First-principles data

rutile SnO2 in P42/mnm, No. 136, (100)-oriented surface, 11.9 Å thick film / r²SCAN / ionization potential 8.46 eV [observed: SnO2 (rutile, P42/mnm): ionisation energy 8.5 eV]
In5P4As in R3m, (11-20) surface, 8.5 Å film / GGA-PBEsol / electron affinity 4.10 eV
BiTe in P-3m1, neutral O interstitial, 36-atom cell / PBE+D3(BJ) / largest shift of a host atom 0.574 Å
HfGeO4 in Cmmm, No. 65 / r²SCAN / electron effective mass 0.37 m_e
TiNb2TaC4 in P2/m, No. 10, Nb_{Ta}×, 32 atoms per supercell / GGA-PBE / density of states within about 0.4 eV of the Fermi level 0.341 states/eV per atom
In2GaAlN4 in P3m1, No. 156, (11-20)-oriented surface, 6.7 Å thick film / HSE06@PBE / electron affinity 4.32 eV
InGa2Sb3 in P3m1, No. 156, Si_{Sb} (next to 1 Ga and 3 In), 8.33% Si-doped / GGA-PBEsol / lattice constant a 4.374 Å / lattice constant c 10.78 Å / mean distance from the doped site to its 4 nearest neighbours 2.514 Å / change in volume per atom -2.632 %
Na6SbBi in P-6m2, No. 187, Vac_{Na}× (next to 1 Bi, 7 Na and 3 Sb), 24 atoms per supercell / GGA-PBEsol / mean outward shift of the defect site's first shell of neighbours -0.112 Å / largest shift of a host atom 0.312 Å
Pb3CdS4 in R-3m, No. 166, Ga_{Cd}, substitution level 1/4 / GGA-PBE / lattice constant a 4.149 Å / lattice constant c 40.70 Å / mean distance from the doped site to its 6 nearest neighbours 2.783 Å / change in volume per atom -0.453 %
SnSi5Ge6 in P-4m2 / GFN1-xTB (tight binding) / elastic constant C44 40.35 GPa
Cu2O in Pn-3m, No. 224, N_{O}, 6.25% N-doped / GGA-PBEsol / lattice constant a 4.221 Å / mean distance from the doped site to its 4 nearest neighbours 1.795 Å / change in volume per atom -0.122 %
Ge2SbAsTe5 in P3m1, No. 156, In_{Ge} (site 2 of 2), substitution level 1/8 / DFT-LDA (remark: doubtful) / substitution energy -0.48 eV
SrCd2P2 in C2/m, No. 12 / PET-MAD-S 1.6 (machine-learned potential) / volume 24.0 Å³/atom
PtSTe in P3m1, No. 156, Bi_{Te}, substitution level 1/9 / GGA-PBE / substitution energy -0.02 eV
HfO2, (100)-oriented film, t ≈ 9 Å, outermost Hf atoms replaced with Sn / GGA-PBEsol / mean distance to the nearest neighbour 2.072 Å / height between the outermost atoms 7.322 Å / distance from a replaced site to the nearest atom of the rest of the film 2.033 Å
As2Se3 in C2/m, No. 12, isolated sheet, 1 ML / PBE+D3(BJ) / hole mass (harmonic mean over directions) 0.397 m_e